First-principles data

DFT (LDA) run on fluorite-type SrCl₂ (Fm3̄m), +3% biaxial strain in the (001) plane, other dimensions held (remark: without LO-TO splitting) finished: highest zone-center phonon frequency = 189 cm-1
DFT-PBEsol run on tetragonal SnSi₇ (P4̄m2) finished: shear modulus (Hill average) = 53.08 GPa, Young's modulus (Hill average) = 131.6 GPa, elastic constant C11 = 162.0 GPa, elastic constant C12 = 33.90 GPa, elastic constant C13 = 57.17 GPa
DFT (r2SCAN) run on tetragonal NbWC (P4/nmm) finished: volume = 13 Å³/atom
PET-OMAD-S (machine-learned potential) run on cubic LaPb₃Te₄ (Pm3̄m) finished: bulk modulus = 46 GPa
revPBE run on Ba2N (R-3m) finished: computed band gap = 0.0 eV; vs measured: band gap = 0 eV (metallic, no gap)
DFT-PBEsol run on cristobalite-type BPO4 (I-4), at 4.5 GPa (remark: doubtful) finished: lattice thermal conductivity along the c axis at 300 K = 55.78 W/(m K)
hybrid DFT (HSE06) run on rhombohedral RbLuS₂ (R3̄m), on the lattice of RbLaS2 finished: computed band gap = 3.6 eV; vs measured: RbLuS2 (R-3m): optical gap = 4.0 eV (at room temperature, from photoluminescence excitation spectra, on an Eu-doped single crystal)
EAM (force field) run on PtAuCu6 (Fm-3m) finished: shear modulus (Hill average) = 36.90 GPa, Young's modulus (Hill average) = 100.5 GPa, highest zone-centre vibration of the computed cell = 255.4 cm⁻¹, energy of mixing from AuCu3 and PtCu3 in the Pm-3m structure = 41.93 meV/atom, Poisson's ratio (Hill average) = 0.361, longitudinal speed of sound in a polycrystal = 3.617 km/s
DFT (LDA) run on tetragonal ScInN₂ (P4̄m2), +2% biaxial strain in the (001) plane finished: volume = 15 Å³/atom
DFT-PBEsol run on tetragonal LaAlGe (I4₁md), +3.6% biaxial strain in the (001) plane finished: strain normal to the (001) plane = -2.085 %
PBE0 run on wurtzite CdSe, at 1 GPa finished: computed smallest direct gap = 2.104 eV; vs measured: CdSe (P63mc) at ambient pressure: band gap = 1.7 eV (bulk)
DFT (r2SCAN) run on L12 Pt₃Zn finished: volume = 15 Å³/atom; vs measured: volume = 14.75 Å³/atom (diffraction)